stannite-type copper zinc germanium selenide
functional: HSE06 hybrid DFT
theoretical band gap: 0.80 eV
expt.: Cu2ZnGeSe4 (I-4): band gap = 1.38 eV (powder, diffuse reflectance)

GaSeI [C2/m]
functional: evGW@r2SCAN
theoretical band gap: 3.01 eV

Ta2B [R3m], on the lattice of Zr2B
functional: HSE12s
theoretical band gap: 0.00 eV
expt.: unstrained Ta2B (C16 (Al2Cu type), I4/mcm): band gap = 0 eV (a metal, no gap)

AgCuTl2S4 [I-42m]
functional: HSE06 hybrid DFT
theoretical band gap: 0.22 eV